formula & space group & case & theory & remark & result & experiment \\
\hline
α-aluminum(III) oxide(0001) & - & film thickness 6.6 Å & r2SCAN meta-GGA & - & electron affinity 1.53 eV & Al2O3 (amorphous): electron affinity 3 eV \\
MoWTa(100) & Fmm2 & film thickness 6.4 Å & GGA-PBE & doubtful: it includes the strain energy of another functional's geometry & surface energy γ 3.56 J/m2 & - \\
lithium hexafluorobismuthate & R$\bar{3}$ & - & GGA-PBE & - & unit cell dimension a 5.382 Å; c lattice constant 14.19 Å & a = 5.18 Å (powder) \\
Au$_5$Sb & R32 & - & TPSS & - & D(E) averaged from about 0.4 eV below to about 0.4 eV above E$_F$ 0.285 states/eV per atom & - \\
ordered KCl$_{0.8}$Br$_{0.2}$(11$\bar{2}$0) & R$\bar{3}$m & film thickness 9.1 Å & GGA-PBEsol & doubtful: it includes the strain energy of another functional's geometry & surface energy γ 0.26 J/m2 & - \\
zinc-blende indium mononitride & - & neutral vacant indium site (VIn), N-rich environment, 32 atoms per supercell & GGA-PBE & doubtful: it includes the strain energy of another functional's geometry & defect formation enthalpy ΔH$_f$ 6.11 eV & - \\
wurtzite magnesium telluride(10$\bar{1}$0) & - & film thickness 12.0 Å & PBE+D3 & - & electron affinity 3.65 eV & - \\
Sn3Si2C4Ge & P1 & - & HSE06 hybrid DFT & doubtful: it includes the strain energy of another functional's geometry & ΔE$_{mix}$ vs. I$\bar{4}$ Si$_5$C$_4$Ge and I$\bar{4}$ Sn$_5$C$_4$Ge 36.55 meV atom⁻¹ & - \\
BN & Fmm2 & sheet, 2 layers & HSE06@PBE & - & calculated bandgap 5.40 eV & BN (hexagonal monolayer, P63/mmc): optical gap 6.1 eV (monolayer, film, 10 K, deep-UV reflectance) \\
ordered Zr$_{0.5}$Ti$_{0.5}$N & P4/mmm & neutral titanium on the zirconium site (TiZr), simulation box of 32 atoms & GGA-PBE & - & D(E) averaged from about 0.4 eV below to about 0.4 eV above E$_F$ 0.430 states/eV per atom & - \\
ordered Ge$_{1.5}$Si$_{1.5}$N$_4$ & R3 & neutral vacant nitrogen site (VN) (next to 1 Ge and 2 Si), relative to the pure elements, supercell of 28 atoms & DFT-LDA & - & defect formation enthalpy ΔH$_f$ 4.53 eV & - \\
LiH & I4/mmm & under -1% of biaxial strain in the (001) plane & GGA-PBEsol & - & calculated largest energy gap near the Fermi level 2.459 eV; calculated energy gap between occupied and unoccupied states 2.459 eV & - \\
ZnMgGeSiO$_6$ & R3 & - & GGA-PBE & - & ρ 4.914 g/cm³; nearest-neighbor distance averaged over all atoms 1.865 Å; unit cell dimension a 4.912 Å; c lattice constant 13.90 Å; average bond length from Zn to its 3 closest atoms 2.007 Å; average bond length from Mg to its 3 closest atoms 2.031 Å & - \\
CuPt-ordered AlGaAs2 & R3m & (11-20) surface, 8.0 Å film & GGA-PBE & - & calculated bandgap 1.04 eV & - \\
YBiGa2O6 & R3 & neutral Ga vacancy (site 1 of 2), 30-atom cell, from the pure elements & GGA-PBE & - & defect formation enthalpy ΔH$_f$ 5.67 eV & - \\
Nb$_2$Ta$_2$Sr$_4$BaO$_{15}$ & P3m1 & - & vdW-DF & - & calculated bandgap 3.21 eV & - \\